When RbNaHI(1 1 0) in P4mm, #99 (6.1 Å film) is calculated with PBE+D3(BJ), the electron affinity is 1.4 eV.
We ran DFT-PBE on SnGeO4 in Cmmm, #65 and found that its formation energy is -1.6 eV per atom.
We ran rev-vdW-DF2 on a sheet of MoSSe in C2/m (1 layer) and found that its ionization energy is 5.8 eV.
When phosphorus on the oxygen site in layered lithium cobaltate in R-3m, #166 (1 in 14) is calculated with DFT-PBE, the net spin moment of the cell is 0.969 μB and the largest spin moment on one atom is 0.182 μB.
We ran MACE-MPA-0 (machine-learned potential) on Mg2Zr3O8 in P63mc, #186 and found that its shear modulus (Hill average) is 51.63 GPa, its Young's modulus (Hill average) is 136.3 GPa, its elastic constant C11 is 284.0 GPa, its elastic constant C12 is 118.9 GPa, its elastic constant C13 is 70.69 GPa and its elastic constant C33 is 138.7 GPa.
We ran rev-vdW-DF2 on In2BrI in Amm2, #38 and found that its lattice constant a is 4.745 Å, its lattice constant b is 4.685 Å, its lattice constant c is 12.52 Å, its density is 5.206 g/cm³, its mean distance to the nearest neighbour is 3.131 Å and its mean spacing of the layers is 6.262 Å.
We ran DFT (LDA) on a nanosheet of silver nitrite in Imm2, #44 (3 layers) and found that its ionization energy is 6.6 eV.
We ran HSE06@PBE on CsRbLiInCl6 in R3m, #160 and found that its calculated band gap is 4.7 eV.
When a sheet of alpha-GeSe in Pnma (4 layers) is calculated with optB88-vdW, the electron affinity is 3.9 eV. In experiments on GeSe (Pnma), the electron affinity is 4.27 eV (ionisation energy less the band gap).
We ran rev-vdW-DF2 on a sheet of FeI2 in P-3m1 (4 layers) and found that its work function is 5.1 eV.
We ran DFT-PBEsol on tantalum on the hafnium site (site 1 of 2) in Hf3C2N in C2/m, #12 (1 in 15) and found that its substitution energy is 1.0 eV.
We ran PW91 on AlInCO(11-20) in P3m1, #156 (8.7 Å film) and found that its ionization energy is 4.8 eV.
When a nanosheet of In5GaSe6 in Cm, #8 (1 layer) is calculated with HSE06@PBE, the calculated band gap is 2.2 eV.
We ran DFT-PBEsol on zirconium monosulfide(10-10) in P63/mmc, #194 (11.6 Å film) and found that its calculated band gap is 0.0 eV. Experimentally, bulk ZrS (NaCl type, Fm-3m) has a band gap of 0 eV (a metal, no gap).
We ran PBE+D3(BJ) on a nanosheet of Hf2ZrS6 in C2/m, #12 (1 layer) and found that its electron affinity is 5.2 eV.
When a nanosheet of CdGeI4 in Pm, #6 (1 layer) is calculated with PBE+D3(BJ), the ionization energy is 5.9 eV.